With revTPSS, we obtain for WFe2CoP2 (space group Pmn2_1, #31) a V/N of 11.2 Å³/atom. With r2SCAN+U, we obtain for Mo2O3 (space group Fddd) a V/N of 12.9 Å³/atom. With r2SCAN, we obtain for Ba2Ga2Se5 (space group Pbca) a V/N of 29.4 Å³/atom. Calculations on NiPd5In2 (space group I4mm, #107) with r2SCAN yield a V/N of 15.5 Å³/atom. Calculations on MoTcP2 (space group P6_3/mmc, #194) with r2SCAN yield a V/N of 14.2 Å³/atom. With r2SCAN, we obtain for TaFe4Si (space group P6_3mc, #186) a V/N of 12.5 Å³/atom. Calculations on CoS (space group Pa-3, #205) with r2SCAN yield a V/N of 16.8 Å³/atom. In the lab, CoS (P63/mmc) shows a volume of 12.66 Å³/atom (diffraction). With r2SCAN+U+rVV10, we obtain for VO(NO3)2 (space group I4/mcm, #140) a V/N of 13.2 Å³/atom. Calculations on SrGa2GeSiO8 (space group C2/c) with r2SCAN yield a V/N of 14.5 Å³/atom. With r2SCAN, we obtain for ordered Sc0.4Ga0.6N (space group Pmn2_1, #31) a V/N of 11.4 Å³/atom. With r2SCAN, we obtain for Pt3RhO5 (space group P1, #1) a V/N of 12.4 Å³/atom. Calculations on Zr2C (space group R-3m, #166) (spin polarisation off) with r2SCAN yield a V/N of 17.3 Å³/atom.